Computed values

Compound  Symmetry  Case  Method  Remark  Result  experiment
Mg2InSbTe2  P63mc, No. 186  -  r2SCAN+rVV10  -  E_form -0.7 eV/atom  -
MgTiTaN3  P63mc, No. 186  -  DFT (r2SCAN)  -  E_form -1.5 eV/atom  -
Ag4CdSn  Amm2, No. 38  -  DFT (r2SCAN)  -  G-modulus 26 GPa; Young's modulus 70 GPa  -
RbInSe2  I4/mcm, No. 140  -  r2SCAN+rVV10  -  V/N 30 Å³ per atom  RbInSe2 (C2/c): volume = 32.77 Å³/atom (diffraction)
PSe(304) surface  P21/c, No. 14  -  r2SCAN+rVV10  -  specific surface energy 0.1 J m⁻²  -
CrTiN2  Cmcm, No. 63  -  r2SCAN, harmonic  -  r2SCAN wavenumber of the highest optical mode at Γ excluding the non-analytical term 666 cm^-1; largest imaginary phonon frequency (r2SCAN, given as negative, 0 if none) -111 cm^-1; lowest optical phonon frequency ω_opt(Γ) in r2SCAN (< 0 if imaginary) -111 cm^-1; highest r2SCAN phonon frequency 676 cm^-1; lowest r2SCAN vibrational frequency among modes that double the unit cell (negative for an imaginary mode) -57 cm^-1  -
TiSnF6  P1  -  DFT (r2SCAN)  -  G-modulus 13 GPa; Young's modulus 30 GPa  -
BaLaLuTiO6  Pc, No. 7  gap: G0W0  MPB, on r2SCAN with the gap of G0W0@r2SCAN  -  shortest wavelength with anomalous dispersion in a waveguide 570 nm  -
Mg3Pd6Sn  P4/mmm  -  DFT (PBEsol)  -  G-modulus 53 GPa; Young's modulus 139 GPa  -
TlMn4O8  Cm, No. 8  -  DFT (r2SCAN)  -  V/N 11 Å³ per atom  -
Ir2Pt4InSn  P4/mmm, No. 123  gap: HSE06  PBEsol, with independent particles  -  absorber thickness for OD = 3 at λ = 193 nm 59 nm; index of refraction of the film at 193 nm 2.03; thin-film extinction coefficient (k) at λ = 193 nm 1.77  -
CdBi2O  Pmna, No. 53  wavelength: 1550, thickness: 10  r2SCAN, for the best-conducting or the mean polarisation  above a zero of ε1 at 5.35 eV that is too damped to count  energy ħω_pl of the lowest plasma resonance (highest-conductivity or mean polarisation) 10.56 eV  -